Simulation summary

With DFT (r2SCAN), we obtain for YBi2O4Cl in P4/mmm a bulk modulus of 78 GPa.
With DFT-PBE, we obtain for L21 Ni2CuSb a density of 9.322 g/cm³, a mean distance to the nearest neighbour of 2.597 Å, a lattice constant a of 5.997 Å and a mean distance from the Cu site to its 8 nearest neighbours of 2.597 Å.
Calculations on LaCo2Si in R-3m with DFT-PBEsol yield a density of 7.068 g/cm³, a mean distance to the nearest neighbour of 2.449 Å, a lattice constant a of 3.969 Å, a lattice constant c of 14.72 Å and a mean distance from the Co site to its 6 nearest neighbours of 2.367 Å.
In the lab, unstrained Tl4V2O7 (P-3m1) shows a = 5.939, c = 7.732 Å (293 K, diffraction). In the lab, unstrained Tl4V2O7 (phase not stated) shows a density of 8.21 g/cm³ (292 K). Calculations on Tl4V2O7 in P-3m1 (+2% uniaxial strain along [1-100]) with DFT-PBE yield a lattice constant a of 6.147 Å, a lattice constant c of 7.916 Å, a density of 6.725 g/cm³, a mean distance to the nearest neighbour of 2.017 Å, a shortest distance from V to its first shell of neighbours of 1.704 Å and a longest distance from V to its first shell of neighbours of 1.814 Å.
With DFT-PBE, we obtain for TiSiC2 in P3m1 a calculated smallest direct gap of 0.989 eV.
Calculations on Mg2ScV in Pmmm (spins ferromagnetic) with DFT-PBE yield a net moment of 0.73 μB/atom.
Calculations on Sr2HfNbO6 in P4/m with MACE-MPA-0 (machine-learned potential) yield a bulk modulus of 151 GPa.
Calculations on a free-standing 2D crystal of CaCdCl4 (-1.5% uniaxial strain in its plane, at right angles to a shortest lattice vector) with hybrid DFT (HSE06) yield a calculated smallest direct gap of 5.588 eV.
Calculations on YCd2 in P6/mmm (+1.5% biaxial strain in the (11-20) plane) with DFT-PBE yield a lattice constant a of 4.976 Å, a lattice constant c of 3.551 Å, a density of 6.921 g/cm³, a mean distance to the nearest neighbour of 3.013 Å, a shortest distance from Y to its first shell of neighbours of 3.347 Å and a longest distance from Y to its first shell of neighbours of 3.551 Å.
Calculations on Ga4P3N in Amm2 with DFT (LDA) yield a density of 4.625 g/cm³, a mean distance to the nearest neighbour of 2.146 Å, a lattice constant a of 3.654 Å, a lattice constant b of 7.338 Å, a lattice constant c of 10.33 Å and a mean distance from the N site to its 4 nearest neighbours of 2.070 Å.
Measurements on Sb2O5 (C2/c) at ambient pressure find a volume of 11.37 Å³/atom (diffraction). Calculations on Sb2O5 in P21/c (at 5 GPa) with r²SCAN+rVV10 yield a volume of 11.0 Å³/atom.
With PBE+U, we obtain for RbLaMnO3 in C2/m an energy of formation of -2.54 eV/atom.
Calculations on Pd2Ag3Cu2Ga in Pmmm with PET-OMat-S (machine-learned potential) yield an energy of formation of -0.15 eV/atom.
With RPBE+D3, we obtain for BeAu4Se6 in R-3m a density of states within about 0.4 eV of the Fermi level of 0.342 states/eV per atom.
Experiment gives K2Te (antifluorite, Fm-3m) at ambient pressure a = 8.152 Å. Experiment gives K2Te (fluorite, Fm-3m) at ambient pressure a density of 2.51 g/cm³ (X-ray). With DFT (r2SCAN), we obtain for antifluorite potassium telluride (at 2 GPa) a lattice constant a of 7.893 Å, a density of 2.780 g/cm³, a mean distance to the nearest neighbour of 3.418 Å, a shortest distance from K to its first shell of neighbours of 3.418 Å, a longest distance from K to its first shell of neighbours of 3.418 Å and a change in volume of -10.38 %.
Experiment gives unstrained ScAlO3 (perovskite, Pnma) a density of 4.28 g/cm³. With DFT-PBEsol, we obtain for ScAlO3 (scandium aluminate) in Cm (-1.5% biaxial strain in the (100) plane) a lattice constant a of 12.74 Å, a lattice constant b of 3.063 Å, a lattice constant c of 5.825 Å, a density of 3.635 g/cm³, a mean distance to the nearest neighbour of 1.860 Å and a shortest distance from Al to its first shell of neighbours of 1.788 Å.
Calculations on cubic spinel zinc indate with DFT (LDA) yield a mean electron mass of 0.16 m_e.
Calculations on MoNi in P4/mmm with DFT (LDA) yield a density of states within about 0.2 eV of the Fermi level of 1.070 states/eV per atom and a mean Fermi velocity of 3.935 10⁵ m/s.
With DFT-PBE, we obtain for NaMo2O4 in I41/amd a largest spin moment on one atom of 1.168 μB.
Calculations on ordered In0.5Ga0.5Se in P3m1 (-3% uniaxial strain along [11-20]) with PET-MAD-S 1.6+D3(BJ) (machine-learned potential) yield an energy relative to the unstrained cell of 6.109 meV/atom and a uniaxial stress, positive in tension of -2.463 GPa.
Calculations on ScGe2NbO6 in Amm2 with DFT (r2SCAN) (remark: doubtful) yield a mean electron mass of 1.12 m_e.
With DFT-PBE, we obtain for Cd5ZnS5Se in P3m1 a hole mass (harmonic mean over directions) of 0.400 m_e, a shear modulus (Hill average) of 17.87 GPa, a Young's modulus (Hill average) of 48.18 GPa, an elastic constant C11 of 75.92 GPa and an elastic constant C12 of 42.52 GPa.
Calculations on TaAl2 in P6222 with DFT-PBEsol yield a density of 7.894 g/cm³, a mean distance to the nearest neighbour of 2.705 Å, a lattice constant a of 4.974 Å, a lattice constant c of 6.920 Å and a mean distance from the Al site to its 10 nearest neighbours of 2.813 Å.
Calculations on In3Hg5O4 in Cm with DFT-PBEsol yield a density of 9.208 g/cm³, a mean distance to the nearest neighbour of 2.194 Å, a lattice constant a of 6.193 Å, a lattice constant b of 7.626 Å, a lattice constant c of 11.20 Å and a β of the conventional cell of 105.7 °.
With DFT-PBEsol, we obtain for Ag4PdNiSn2 in Pm (+3% biaxial strain in the (001) plane, other dimensions held) a density of states within about 0.2 eV of the Fermi level of 0.470 states/eV per atom, an energy relative to the unstrained cell of 22.48 meV/atom and a mean in-plane stress, positive in tension of 6.689 GPa.
With Stillinger-Weber (force field), we obtain for ordered Hg0.5Cd0.5S in P63mc (+1.5% shear strain between [0001] and [11-20]) an energy relative to the unstrained cell of 0.516 meV/atom and a shear stress of 0.435 GPa.
Calculations on ordered Ge2.5Si0.5N4 in R-3m (-2.4% uniaxial strain along [1-100]) with DFT-PBEsol yield a mean electron mass of 0.37 m_e.
Calculations on Sc2In3GaN6 in Cm with DFT (LDA) (remark: doubtful) yield a hole mass (harmonic mean over directions) of 0.658 m_e.
Measurements on FeS2 (Pnnm) find a volume of 13.61 Å³/atom (diffraction). Calculations on orthorhombic iron disulphide with DFT (LDA) yield a volume of 12.8 Å³/atom.
Calculations on SnSrFeBiO6 in F-43m with DFT-PBEsol (remark: not the ground state) yield an energy of formation of -1.47 eV/atom.
Calculations on matlockite (PbFCl) in P4/nmm with DFT-PBEsol yield a mean electron mass of 0.42 m_e.
Calculations on Y2TaNbO8 in C2 (+1% biaxial strain in the (001) plane) with DFT-PBEsol yield a hole mass (harmonic mean over directions) of 1.820 m_e, an energy relative to the unstrained cell of 1.547 meV/atom and a mean in-plane stress, positive in tension of 2.264 GPa.